Simulation summary

We ran r2SCAN on SrBi6O4(PO4)4 (space group P-1) and found that its density is 6.96 g/cm³, its energy above competing phases is -31 meV/atom and its cohesive energy is 4.87 eV/atom.
When WPd2 (space group Immm) is calculated with r2SCAN, the bulk modulus is 262 GPa.
We ran r2SCAN on Ti8C7 (space group Fm-3m) and found that its shear modulus is 177 GPa and its Young's modulus is 426 GPa.
When the (10-11) surface of Ta5CN4 (space group R-3m) is calculated with r2SCAN, the surface energy is 2.9 J/m2.
We ran r2SCAN+rVV10 on zirconium silicon selenide (space group Pnma) and found that its density is 5.85 g/cm³, its energy above competing phases is 184 meV/atom, its cohesive energy is 5.55 eV/atom and its states at Fermi level is 0.13 per eV per atom. Measurements on ZrSiSe (tetragonal, P4/nmm) find a density of 5.98 g/cm³ (X-ray density).
When NaBiS2 (space group P2/c) is calculated with r2SCAN+rVV10, the bulk modulus is 51 GPa.
We ran r2SCAN, averaged at 300 K, over all directions on Ge3SiO8 (space group P2_1/c) and found that its mean hole mass is 1.38 mₑ.
When K2NiC2 (space group P-3m1) is calculated with r2SCAN+rVV10, the magnetic moment is 0.0 μB/atom.
When SnTiPbO6 (space group P2_1/c) is calculated with r2SCAN+rVV10, the volume is 12 Å³/atom.
We ran r2SCAN+rVV10 on Ir2TeS3 (space group Pnma) and found that its bulk modulus is 123 GPa.
When a (0001)-oriented surface of CdI2-type zirconium(IV) telluride is calculated with r2SCAN+D4, the work function is 5.0 eV.
We ran r2SCAN with spin-orbit coupling, ΔSCF on KScO2 (space group R-3m) (ion: Bi3+) and found that its Stokes shift of Bi³⁺ is 0.27 eV.
When the (100) surface of BeRh2O4 (space group Fd-3m) is calculated with r2SCAN, the surface energy is 1.9 J/m2.
We ran HSE06 on SnGe12Si4 (space group Fd-3m) and found that its volume is 26 Å³/atom.
When Th2GeSi3 (space group Imm2) is calculated with HSE06, the calculated band gap is 0.0 eV.
We ran r2SCAN+rVV10 on Ti4GaGe2SbO16 (space group Pmma) and found that its shear modulus is 114 GPa and its Young's modulus is 292 GPa.
When Cu4Al4TeS7 (space group Pm) is calculated with r2SCAN, the electronic permittivity by r2SCAN is 6.34.
We ran r2SCAN on LiMg2Al2PTe4 (space group C2221) and found that its calculated least direct gap is 1.06 eV.
When a (112)-oriented surface of Ga2PtSc (space group Cmcm) is calculated with r2SCAN, the work function is 4.2 eV.
We ran HSE06 on Y2Ca9O12 (space group C2/m) and found that its formation energy is -3.1 eV/atom.
When a (001)-oriented surface of AlLiCs2As2 (space group P-4m2) is calculated with r2SCAN+rVV10, the ionization potential is 1.1 eV.
When a Cu interstitial defect in Zr2Sc6Mg3Te14Se2 (space group R3m) is calculated with r2SCAN+rVV10, the change of the cell's net moment with one Cu atom added is 0.00 μB.
When TiNi2Si2O8 (space group P-1) is calculated with r2SCAN+U, the magnetic moment is 0.0 μB/atom.
We ran r2SCAN on GaCu3Pt4 (space group I4/mmm) and found that its formation energy is -0.4 eV/atom.
We ran r2SCAN on ZrSc3N (space group R3m) and found that its density is 4.18 g/cm³, its energy above competing phases is 45 meV/atom, its cohesive energy is 5.35 eV/atom and its states at Fermi level is 0.66 per eV per atom.
We ran r2SCAN on the (210) surface of LiSc3Rh8Ga4 (space group Pm-3m) and found that its surface energy is 2.0 J/m2.
We ran r2SCAN+rVV10 on cinnabar HgTe (space group P3121) and found that its volume is 31 Å³/atom. In experiments on HgTe (F-43m), the volume is 33.50 Å³/atom (diffraction).
We ran r2SCAN on InMo4Ti2 (space group Pnma) and found that its magnetic moment is 0.0 μB/atom.
When Zr2TlCSe2 (space group P-3m1) is calculated with r2SCAN, the magnetic moment is 0.0 μB/atom.
When In6PtPd4Ni13N4 (space group Pmm2) is calculated with r2SCAN, the formation energy is -0.2 eV/atom.
When Sn8RhGa15O40 (space group P1) is calculated with r2SCANh, the volume is 12 Å³/atom.
We ran r2SCAN on the (02-21) surface of Y3Ni3Ir (space group R-3) (no spin) and found that its surface energy is 1.3 J/m2.